{"compound": "MoWZr2S8", "space_group": "P3m1", "system": "-1.5% uniaxial strain parallel to [1-100]", "method": "DFT (LDA)", "remark": "doubtful", "density of states within about 0.4 eV of the Fermi level [states/eV per atom]": 0.160}
{"compound": "CdHgSTe", "space_group": "P3m1", "method": "Stillinger-Weber (force field)", "remark": "without LO-TO splitting", "highest zone-center phonon [cm⁻¹]": 347}
{"compound": "4H-SiC", "system": "initial structure: P63mc", "method": "DFT-r2SCAN", "calculated band gap [eV]": 2.61, "experiment": "band gap = 3.2 eV (4H, scanning tunnelling spectroscopy)"}
{"compound": "Al3PAs2", "space_group": "Cc", "method": "PET-OMAD-S (machine-learned potential)", "shear modulus (Hill average) [GPa]": 37.51, "Young's modulus (Hill average) [GPa]": 95.92, "highest zone-centre vibration of the computed cell [cm⁻¹]": 413.3, "energy relative to the Imm2 order [meV/atom]": -0.492, "Poisson's ratio (Hill average)": 0.279, "Vickers hardness (empirical estimate) [GPa]": 5.664}
{"compound": "InB7N7P", "space_group": "Imm2", "method": "PBE+D3(BJ)", "density [g/cm³]": 3.044, "mean distance to the nearest neighbour [Å]": 1.575, "lattice constant a [Å]": 2.661, "lattice constant b [Å]": 27.05, "lattice constant c [Å]": 4.843, "mean distance from the In site to its first shell of neighbours [Å]": 1.980}
{"compound": "Al3MgB8", "space_group": "C2/m", "method": "DFT-r2SCAN", "remark": "doubtful", "density of states within about 0.4 eV of the Fermi level [states/eV per atom]": 0.096}
{"compound": "SnPdNiAu", "space_group": "P3m1", "system": "ε_biax = +2.4% in the (11-20) plane, all other strains zero", "method": "DFT-r2SCAN", "density of states within about 0.2 eV of the Fermi level [states/eV per atom]": 0.482, "mean Fermi velocity [10⁵ m/s]": 5.034}
{"compound": "GeSi9", "space_group": "Cm", "system": "pressurized to 3 GPa", "method": "SevenNet-l3i5 (machine-learned potential)", "volume [Å³ per atom]": 20.1}
{"compound": "Al2NCl", "system": "sheet", "method": "HSE06+D3(BJ)", "ionization energy [eV]": 5.99}
{"compound": "SnAuCe", "space_group": "P6_3mc", "method": "DFT-PBEsol", "density [g/cm³]": 10.54, "mean distance to the nearest neighbour [Å]": 2.892, "lattice constant a [Å]": 4.734, "lattice constant c [Å]": 7.402, "mean distance from the Au site to its 7 nearest neighbours [Å]": 2.951, "experiment": "a = 4.727, c = 7.716 Å (diffraction)"}
{"compound": "1T-SnSe2", "space_group": "P-3m1", "system": "+1% biaxial strain parallel to (0001)", "method": "DFT (LDA)", "remark": "without LO-TO splitting", "highest zone-center phonon [cm⁻¹]": 239}
{"compound": "MoTaAs2I2", "space_group": "Cm", "system": "+2% uniaxial strain parallel to [010]", "method": "vdW-DF-cx", "remark": "doubtful", "density of states within about 0.2 eV of the Fermi level [states/eV per atom]": 0.375}
{"compound": "ZnCuMg", "space_group": "Imma", "system": "+3% strain along the [100] axis, no transverse cell relaxation", "method": "SevenNet-0 (machine-learned potential)", "energy relative to the unstrained cell [meV/atom]": 4.152, "uniaxial stress, positive in tension [GPa]": 2.754}
{"compound": "TiZrHf2S8", "space_group": "P-42m", "system": "pressurized to 5 GPa", "method": "RPBE", "calculated smallest direct gap [eV]": 0.691}
{"compound": "PbTaS2", "space_group": "P6_3/mmc", "method": "DFT-PBE", "volume [Å³ per atom]": 22.1}
{"compound": "Al3Ga2P2As3", "space_group": "Imm2", "method": "DFT-PBE", "remark": "doubtful", "electron effective mass [electron masses]": 0.38}